crystal & symmetry & case & observed & functional & remark & result \\
\hline
orthorhombic BaPbO3 & - & +1% uniaxial strain along [100] & - & GGA-PBEsol & - & theoretical band gap E_g 0.25 eV \\
Y2Ni2SiTe & R3m & - & - & LDA & doubtful: it includes the strain energy of another functional's geometry & formation energy from the elements -0.86 eV per atom \\
NiHf2 & Fm-3m & - & - & GGA-PBE & - & density of states within about 0.2 eV of the Fermi energy 1.554 states/eV per atom; average electron speed at the Fermi level 2.672 10⁵ m/s \\
CaSrAl7Ge & P4mm & - & - & PET-OMat-S (machine-learned potential) & - & Hill-averaged shear modulus G_H 17.22 GPa; polycrystalline Young's modulus (Hill) 46.80 GPa; single-crystal elastic constant C11 75.62 GPa; single-crystal elastic constant C12 37.79 GPa; single-crystal elastic constant C13 43.82 GPa; single-crystal elastic constant C33 104.1 GPa \\
Zr2PtNiSi4 & Pm & -2% biaxial strain in the (001) plane & - & GGA-PBE & - & density of states within about 0.2 eV of the Fermi energy 0.268 states/eV per atom; strain energy 8.632 meV/atom; average in-plane normal stress (+ tensile, − compressive) -4.542 GPa \\
HfZrTi2O8 & Pm & - & - & GGA-PBE & - & shortest center-to-vertex distance in the Hf coordination polyhedron 1.932 Å; longest center-to-vertex distance in the Hf coordination polyhedron 2.143 Å \\
Li2AgNbO4 & P-6m2 & - & - & MACE-MPA-0 (machine-learned potential) & - & volume 13.3 Å³ per atom \\
AlB2N3 & Cmc2_1 & at 4 GPa & - & HSE06@PBE & - & theoretical band gap E_g 5.81 eV \\
NbTa2O6 & P-3m1 & - & - & GGA-PBE & - & volume 10.4 Å³ per atom \\
zinc-blende InP & F-43m & - & highest zone-centre phonon 308.2 cm⁻¹ (zincblende, 4.2 K, quoted from earlier work) & PET-MAD-S 1.6 (machine-learned potential) & without LO-TO splitting & ω_max(Γ) 292 cm^-1 \\
VW3CN3 & P3m1 & - & - & GGA-PBE & - & theoretical band gap E_g 0.00 eV \\
CuF2 & - & ultrathin sheet & - & HSE & - & theoretical band gap E_g 4.86 eV \\
ScTi6Mo & P-6m2 & - & - & PET-OMAD-S (machine-learned potential) & - & volume 17.0 Å³ per atom \\
La2O3 & P-3m1 & -2.4% biaxial strain in the (10-10) plane & - & PET-MAD-S 1.6 (machine-learned potential) & - & strain energy 6.525 meV/atom; average in-plane normal stress (+ tensile, − compressive) -2.872 GPa \\
MoPF & P-6m2 & - & - & LDA & doubtful & largest single-site spin moment (m_max) 0.184 μ_B \\
Na & P6_3/mmc & - & - & r²SCAN & - & density of states within about 0.2 eV of the Fermi energy 0.453 states/eV per atom \\
InAs & P63/mmc & - & InAs (zincblende, F-43m): formation enthalpy -57.7 kJ/mol (300 K) & PBE+D3(BJ) & - & formation energy from the elements -0.01 eV per atom \\
B6P5N & Cm & +3% shear strain between [100] and [010] & - & r²SCAN & - & average nearest-neighbor distance 1.798 Å; shortest center-to-vertex distance in the B coordination polyhedron 1.629 Å; longest center-to-vertex distance in the B coordination polyhedron 1.933 Å \\
KTlAl2H8 & Cmmm & - & - & PET-MAD-S 1.6 (machine-learned potential) & - & formation energy from the elements -0.05 eV per atom \\
cuprite-type Ag2O & - & at 2 GPa & Ag2O (Pn-3m) at ambient pressure: volume 17.50 Å³/atom (diffraction) & LDA & - & volume 16.2 Å³ per atom \\
Ba2CuWO6 & Fm-3m & +3.6% shear strain between [110] and [001] & - & PET-OMat-S (machine-learned potential) & - & strain energy 4.301 meV/atom; shear component of the stress tensor 2.758 GPa \\
TaRu2Al & P4/mmm & - & - & r²SCAN & - & density of states within about 0.2 eV of the Fermi energy 0.204 states/eV per atom; average electron speed at the Fermi level 5.014 10⁵ m/s \\
BaFe2PAs & I4mm & +1.5% biaxial strain in the (110) plane & - & SCAN & - & density of states within about 0.2 eV of the Fermi energy 0.547 states/eV per atom; strain energy 4.705 meV/atom; average in-plane normal stress (+ tensile, − compressive) 2.755 GPa \\
Na2Mn2AsSb & P4mm & -1.2% uniaxial strain along [110] & - & PET-OMat-S (machine-learned potential) & doubtful: it relaxed to a cell whose proportions differ from the given one's by over 8% & volume 20.2 Å³ per atom \\